Computed values

Li3InF6 (P21/c)
functional: r²SCAN
V/N: 10.6 Å3/atom

TlCuF5 (C2/c)
functional: r2SCAN+U
V/N: 14.4 Å3/atom

barium thulium cobalt oxide BaTmCo4O7 (P1)
functional: r2SCAN+U
V/N: 13.4 Å3/atom

intermetallic Cu2Au2Sn (P4/mbm)
functional: r²SCAN
V/N: 16.4 Å3/atom

manganese palladium antimonide Mn2Pd9Sb (P4/mmm)
functional: r²SCAN
V/N: 15.3 Å3/atom

scandium tungsten carbide Sc2WC2 (C2/c)
functional: r²SCAN
V/N: 14.0 Å3/atom

intermetallic Ca3Au2Al4 (C2/m)
functional: r²SCAN
V/N: 23.0 Å3/atom

La4SiAsS2 (P2/m)
functional: r2SCAN+rVV10
V/N: 27.7 Å3/atom

francium cerium chloride FrCeCl5 (Immm)
functional: r2SCAN+U
V/N: 35.1 Å3/atom

intermetallic Sr2MgAl3 (R-3m)
functional: r²SCAN
V/N: 25.1 Å3/atom
experiment: Sr2MgAl3 (P63/mmc): volume 29.69 Å³/atom (293 K, diffraction)

intermetallic HfNiCuAl (F-43m)
functional: r²SCAN
V/N: 14.2 Å3/atom

intermetallic La5Ag4In (P4/mmm)
functional: r²SCAN
V/N: 28.4 Å3/atom

sodium americium iridium hydride NaAmIrH6 (F-43m)
functional: r²SCAN
V/N: 11.0 Å3/atom

barium titanium copper arsenide BaTiCuAs2 (I-4m2)
functional: r²SCAN
V/N: 22.6 Å3/atom

mercury thorium vanadium oxide HgThV2O8 (I-4m2)
functional: r²SCAN
V/N: 14.2 Å3/atom

EuCrOsO6 (P-31c)
functional: r²SCAN
V/N: 12.6 Å3/atom